Simulation summary

potassium magnesium chloride (KMgCl3) (Pm-3m, cubic)
functional: SCAN+rVV10
mean atomic volume: 23.8 Å³ per atom

Y4CuO7 (C2/m)
functional: r2SCAN
mean atomic volume: 12.9 Å³ per atom

MgCuZn2O4 (I-42m, tetragonal)
functional: MACE-MPA-0 (machine-learned potential)
mean atomic volume: 12.3 Å³ per atom

thortveitite-type indium disilicate, pressure: 10 GPa
functional: PBEsol
mean atomic volume: 11.4 Å³ per atom
experiment: In2Si2O7 (C2/m) at ambient pressure: volume = 11.89 Å³/atom (300 K, diffraction)

Sc3CoGa3Ge2 (P-62m, hexagonal), -1.5% [1-100] uniaxial strain
functional: r2SCAN+rVV10
mean atomic volume: 16.4 Å³ per atom

LaY3Zn3Ga (R3m, rhombohedral), R3m ordering, 25% unlike pairs
functional: PBEsol
mean atomic volume: 22.7 Å³ per atom

Co8Fe4Si3Ge (Pm-3m, cubic)
functional: SevenNet-0 (machine-learned potential)
mean atomic volume: 11.3 Å³ per atom

C10H8N2O2S (P-1)
functional: HSE06+D3(BJ)
mean atomic volume: 10.4 Å³ per atom
experiment: volume = 10.55 Å³/atom (100 K, diffraction)

nickel(II) titanate (NiTiO3) (R3, rhombohedral)
functional: rigid-ion Morse (force field)
mean atomic volume: 10.4 Å³ per atom
experiment: NiTiO3 (R-3): volume = 10.08 Å³/atom (diffraction)

LaNi7O12 (Im-3)
functional: CHGNet 0.3.0 (machine-learned potential)
mean atomic volume: 9.8 Å³ per atom

ScRhGe (P-62m), -0.8% uniaxial strain along [11-20]
functional: SevenNet-l3i5 (machine-learned potential)
mean atomic volume: 16.7 Å³ per atom

Ba3Au2Zn2P4 (P-3m1, trigonal)
functional: PET-OMat-S (machine-learned potential)
mean atomic volume: 25.0 Å³ per atom

Fe4CoPd3 (P4/mmm, tetragonal)
functional: r2SCAN
mean atomic volume: 13.2 Å³ per atom

Au2Pd3NiIn2 (Amm2, orthorhombic)
functional: PBEsol
mean atomic volume: 15.8 Å³ per atom

Hg5SeTe4 (I-4m2, tetragonal)
functional: PBEsol
mean atomic volume: 33.6 Å³ per atom

CuCr2IO6 (R3, rhombohedral)
functional: PBEsol
mean atomic volume: 10.5 Å³ per atom